Simulation summary

SrCdGeTe4, (100) film, about 13 Å thick (on the ordered crystal's own axes), with Se for the outermost Te by DFT-LDA => electron affinity 4.93 eV
ordered WS1.5Se0.5 (C2/m, No. 12), isolated sheet, thickness of 2 layers by optB88-vdW => electron affinity 4.35 eV
ordered Hf0.75Zr0.25Se2, isolated sheet by GGA-PBE => electron affinity 5.02 eV
GaAl2In3S3Se3, isolated sheet by PBE0@PBE (remark: doubtful) => electron affinity 2.98 eV
wurtzite ZnS (P63mc), (11-20) surface, 3.8 Å film by GGA-PBE => electron affinity 3.23 eV; vs measured: ZnS (cubic, F-43m): electron affinity 3.9 eV (298 K)
Ge4SSeTe2 (0 1 0) surface (Cm, No. 8), 4.0 Å thin film by GGA-PBEsol => electron affinity 4.04 eV
ordered Cd0.5Hg0.5S (1 0 0) surface (Pca2_1, No. 29), 7.2 Å thin film by HSE06@PBE => electron affinity 4.29 eV
ordered Mg0.5Cd0.5S (11-20) surface (R3m, No. 160), 8.1 Å thin film by DFT-LDA => electron affinity 4.15 eV
ordered InP0.5Sb0.5 (11-20) surface (P3m1, No. 156), 13.3 Å thin film by r2SCAN meta-GGA => electron affinity 4.14 eV
GaBAs2 (R3m), (11-20) surface, 7.5 Å film by GGA-PBE => electron affinity 4.34 eV
epsilon-indium monoselenide (P-6m2, No. 187), isolated sheet, 1L by HSE06@PBE => electron affinity 4.07 eV; vs measured: InSe (layered, R3m): electron affinity 4.45 eV (few layers)
Hf3As2S3 (10-10) surface (P-62m, No. 189), 6.2 Å thin film by GGA-PBEsol => electron affinity 3.57 eV
ordered Mg0.5Zn0.5Br2 (C2/m, No. 12), isolated sheet, thickness of 3 layers by HSE06@PBE => electron affinity 3.32 eV
Sb2Se3 (antimony selenide) (Pnma, No. 62), isolated sheet, 1L by DFT-LDA => electron affinity 4.70 eV; vs measured: Sb2Se3 (Pnma): electron affinity 4.15 eV
InGa2Al2As5 (R3m), (11-20) surface, 6.1 Å film by GGA-PBE => electron affinity 4.82 eV
BiSbSTe2 (R3m, No. 160), isolated sheet, thickness of 2 layers by HSE06@PBE (remark: doubtful) => electron affinity 4.19 eV
ordered Hg0.5Zn0.5Cl2, isolated sheet by PBE+D4+U => electron affinity 4.95 eV
GaP (gallium phosphide) (R-3m, No. 166), (11-20) surface, 3.9 Å thin film by PBE0@PBE => electron affinity 3.72 eV; vs measured: GaP (cubic, F-43m): electron affinity 3.8 eV
In6TeSe3S2, isolated sheet by r2SCAN+D3(BJ) (remark: doubtful) => electron affinity 4.25 eV
MgSiO3 (C2/m), (100) surface, 5.2 Å film by PBE+D3(BJ) => electron affinity 3.56 eV
MoSSe, isolated sheet by TPSS => electron affinity 4.16 eV
ordered W0.5Mo0.5Te2 (Cm, No. 8), isolated sheet, thickness of 3 layers by PBE+D3(BJ) (remark: doubtful) => electron affinity 3.87 eV
Na3AsSe4 (1 0 0) surface (P-42_1c, No. 114), 18.6 Å thin film by DFT-LDA => electron affinity 5.03 eV
Li2SiO3 (Cmc21), (110) surface, 9.2 Å film by HSE06@PBE => electron affinity 2.00 eV